DFT results

Calculations on CoPt8 (space group I4/mmm) with PBEsol yield a density of states within about 0.4 eV of the Fermi level of 1.303 states/eV per atom, a spin polarisation near the Fermi level of -25.65 % and a largest spin moment on one atom of 2.067 μB.

With HSE06, we obtain for the (110) surface of TbPd2Sn (space group Fm-3m) (9.5 Å film) a work function of 3.19 eV.

Calculations on Ca-site Bi in monoclinic CaCoF5 (space group #15) (sublattice concentration 1/4) with r2SCAN (remark: not the ground state) yield a net spin moment of the cell of 15 μB and a largest spin moment on one atom of 3.070 μB.

Calculations on a nanosheet of TiSn4S5Se5 with PBEsol (remark: doubtful: it relaxed to a cell whose proportions differ from the given one's by over 8%) yield an ionization energy of 5.81 eV.

With AM05, we obtain for the rhombohedral SrAu3 (11-20) surface (space group #166) (7.0 Å thick film) a surface energy of 1.02 J/m2.

Calculations on a neutral missing Ir atom in cubic Ca4Ir (space group #221) (Ca-rich case, periodic cell with 40 atoms) with r2SCAN+SOC (remark: doubtful) yield a formation energy of -0.41 eV.

Calculations on MoW2Ge3Si3 (space group Amm2) with r2SCAN yield a density of states within about 0.4 eV of the Fermi level of 0.149 states/eV per atom and an energy of mixing from WGeSi and MoGeSi in the Fmm2 structure of -1.595 meV/atom.

Calculations on orthorhombic Sr4Ni2Pt6Si3Ge5 (space group #42) with r2SCAN yield a mean distance from Ge to its 4 nearest neighbours of 2.499 Å.

With HSE06, we obtain for a (110) film of BaPdGa (about 10 Å thick (on the ordered crystal's own axes), with Ca for the outermost Ba) a calculated band gap of 0.00 eV.

With PBEsol+DMFT, we obtain for tetragonal YTiGe (space group #139) a largest lasting moment of a d shell in the paramagnet of 0.539 μB, a largest instantaneous moment of a d shell of 1.699 μB and a mass enhancement of the quasiparticles of 1.285.

Calculations on the tetragonal Hf2RuZn (110) surface (space group #123) (6.8 Å thick film) with HSE06 (remark: doubtful: it includes the strain energy of another functional's geometry) yield a surface energy of 2.01 J/m2.

With r2SCAN+SOC, we obtain for the (10-11) surface of Ir4Rh (space group R-3m) (4.7 Å film) a calculated band gap of 0.00 eV.

Calculations on triclinic copper tungstate (space group #2) with AM05 (remark: not the ground state; doubtful) yield a largest spin moment on one atom of 0.067 μB. Experimentally, it has an ordered moment of 0.67 μB (triclinic cuproscheelite, for Cu).

Calculations on the orthorhombic ZrCoSi (010) surface (space group #62) (5.7 Å thick film) with SG4 yield a work function of 4.14 eV.

Calculations on the monoclinic Co3PtNi2 (110) surface (space group #12) (9.7 Å thick film) with r2SCAN yield a net magnetic moment of 1.29 μB/atom.

Calculations on the cubic TiNbMnRu (110) surface (space group #216) (6.5 Å thick film) with PBEsol yield a surface energy of 2.87 J/m2.

With HSE06, we obtain for the (11-20) surface of CsGaBiH (space group P3m1) (6.8 Å film) a calculated band gap of 1.66 eV.

Calculations on the tetragonal ScGeO (100) surface (space group #129) (3.7 Å thick film) with vdW-DF-C09 (remark: doubtful) yield a work function of 3.98 eV.

With HSE06+D3, we obtain for a nanosheet of monoclinic PtS2Cl2 (space group #12) (number of layers: 2) a mean distance to the nearest neighbour of 2.213 Å, a height between the outermost atoms of 11.30 Å and a mean spacing of the layers of 6.900 Å.

Calculations on hexagonal Ni2SnSb (space group #187) with PBEsol yield a lowest optical phonon at the zone centre (negative if imaginary) of 140.2 cm⁻¹.

With SOGGA, we obtain for a neutral Sb antisite on the Ru site in cubic HfRuSb (space group #216) (24-atom cell, μi = μi(pure element)) a formation energy of 0.76 eV.

With PET-OMAD-S (machine-learned potential), we obtain for the tetragonal Zr6MoRh (100) surface (space group #139) (11.6 Å thick film) a surface energy of 1.59 J/m2.

Calculations on monoclinic Ge13Si3 (space group #8) with LDA yield a calculated widest gap near the Fermi level of 0.216 eV and a calculated gap between filled and empty levels of 0.216 eV.

With r2SCAN+D3(BJ)-ATM+SOC, we obtain for monoclinic SrAgTaS4 (space group #11) a volume of 24.4 Å³/atom.